* hexagonal LuNaO<sub>2</sub> (P6<sub>3</sub>/mmc, No. 194), under an applied pressure of 6 GPa: r2SCAN cell volume per atom 12.5 A^3/atom
* GaAlS2Se (Cm), +1% biaxial strain in the (100) plane: HSE12 cell volume per atom 23.6 A^3/atom
* A15 PbV<sub>3</sub>: SCAN cell volume per atom 15.5 A^3/atom [expt.: volume = 15.04 Å³/atom (diffraction)]
* hexagonal LiMg (P-6m2, No. 187): AM05 cell volume per atom 21.2 A^3/atom
* orthorhombic Cd<sub>3</sub>S<sub>2</sub>Se (Imm2, No. 44): vdW-DF3-opt1 cell volume per atom 25.9 A^3/atom
* tetragonal Bi<sub>2</sub>Cs<sub>2</sub>MgSr (P-4m2, No. 115): LAK cell volume per atom 46.3 A^3/atom
* Co6In2CN (Fm-3m): PBEsol cell volume per atom 10.9 A^3/atom
* orthorhombic Ge<sub>4</sub>IrMn<sub>2</sub>RuY<sub>2</sub> (C222, No. 21): PET-OMat-S (machine-learned potential) cell volume per atom 17.6 A^3/atom
* cubic Cu<sub>3</sub>PSe<sub>4</sub> (P-43m, No. 215), -0.5% biaxial strain parallel to (001): r2SCAN cell volume per atom 20.4 A^3/atom [expt.: unstrained Cu3PSe4 (Pmn21): volume = 20.39 Å³/atom (diffraction)]
* orthorhombic Ca<sub>2</sub>Ga<sub>2</sub>In (Immm, No. 71): r2SCAN cell volume per atom 24.9 A^3/atom
* orthorhombic Au<sub>3</sub>Li (Fmmm, No. 69): r2SCAN cell volume per atom 16.4 A^3/atom [expt.: Au3Li (Pm-3m): volume = 15.68 Å³/atom (diffraction)]
* hexagonal KNaS (P6<sub>3</sub>/mmc, No. 194): MACE-MPA-0 (machine-learned potential) cell volume per atom 26.4 A^3/atom